With r2SCAN+U, we obtain for CaCu3Fe2Sb2O12 (space group Pn-3) a largest atomic moment of 4.02 μB, a magnetisation of 0.39 T and a lead of parallel spins over the best other order of -42 meV per magnetic atom.
Calculations on LaMn₃Cr₄O₁₂ (space group Im3̄) with DFT-r2SCAN yield a largest atomic moment of 3.30 μB, a magnetisation of 0.00 T and a lead of parallel spins over the best other order of -18 meV per magnetic atom.
With r2SCAN+rVV10, we obtain for SmMnSi (space group P4/nmm) (remark: 4f moments left out) a largest atomic moment of 3.62 μB, a magnetisation of 0.00 T, a size of the spin polarisation at Fermi level of 0.00 % and a lead of parallel spins over the best other order of -112 meV per magnetic atom.
Calculations on CrCo₆Ga₅ (space group Cmmm) with DFT-r2SCAN yield a largest atomic moment of 2.28 μB, a magnetisation of 0.00 T, a size of the spin polarisation at Fermi level of 0.00 % and a lead of parallel spins over the best other order of -9 meV per magnetic atom.
Calculations on Ca2NiO4 (space group I4/mmm) with DFT-r2SCAN (remark: the magnetic order is undecided) yield a largest atomic moment of 0.05 μB, a magnetisation of 0.01 T and a lead of parallel spins over the best other order of 1 meV per magnetic atom.
With DFT-r2SCAN, we obtain for Mn₇Ni₉ (space group I4/mmm) (remark: the magnetic order is undecided) a largest atomic moment of 3.65 μB, a magnetisation of 0.35 T, a size of the spin polarisation at Fermi level of 73 % and a lead of parallel spins over the best other order of -3 meV per magnetic atom.
Calculations on layered perovskite Sr₂IrO₄ with DFT-r2SCAN (remark: the magnetic order is undecided) yield a largest atomic moment of 0.47 μB, a magnetisation of 0.12 T, a size of the spin polarisation at Fermi level of 81 % and a lead of parallel spins over the best other order of 0.0 meV per magnetic atom. In the lab, it shows an ordered moment of 0.208 μB (for Ir, at 4 K, by neutron diffraction, on a single crystal) and a saturation moment per atom of 0.02 μB (weak ferromagnetic moment from spin canting, approximate).
Calculations on MnFe₂B₄ (space group Immm) with r2SCAN+rVV10 yield a largest atomic moment of 2.39 μB, a magnetisation of 0.00 T, a size of the spin polarisation at Fermi level of 0.00 % and a lead of parallel spins over the best other order of -32 meV per magnetic atom.
With DFT-r2SCAN, we obtain for K6CoS4 (space group P63mc) a largest atomic moment of 2.41 μB, a magnetisation of 0.00 T and a lead of parallel spins over the best other order of -1 meV per magnetic atom.
Calculations on MnFe6Si (space group Cmmm) with DFT-r2SCAN yield a largest atomic moment of 3.74 μB, a magnetisation of 1.24 T, a size of the spin polarisation at Fermi level of 40 % and a lead of parallel spins over the best other order of -19 meV per magnetic atom.
With r2SCAN+rVV10, we obtain for Sc₄CoTe (space group Pnma) (remark: the magnetic order is undecided) a largest atomic moment of 0.33 μB, a magnetisation of 0.00 T, a size of the spin polarisation at Fermi level of 0.00 % and a lead of parallel spins over the best other order of -1 meV per magnetic atom.
With r2SCAN+U, we obtain for ZrVO₄ (space group P2/c) a largest atomic moment of 0.77 μB, a magnetisation of 0.00 T and a lead of parallel spins over the best other order of -1 meV per magnetic atom.
Calculations on Co₃Ga (space group P6₃/mmc) with DFT-r2SCAN yield a largest atomic moment of 1.80 μB, a magnetisation of 1.29 T and a size of the spin polarisation at Fermi level of 74 %.
Calculations on LiNi3O4 (space group C2/m) with DFT-HSE06 (remark: the magnetic order is undecided) yield a largest atomic moment of 1.68 μB and a magnetisation of 0.00 T.
With r2SCAN+rVV10, we obtain for VS₄I (space group P1̄) a largest atomic moment of 0.64 μB, a magnetisation of 0.00 T, a size of the spin polarisation at Fermi level of 0.00 % and a lead of parallel spins over the best other order of -32 meV per magnetic atom.
Calculations on La₂FeGaO₆ (space group P2₁/c) with r2SCAN+U yield a largest atomic moment of 3.99 μB, a magnetisation of 0.00 T and a lead of parallel spins over the best other order of -21 meV per magnetic atom.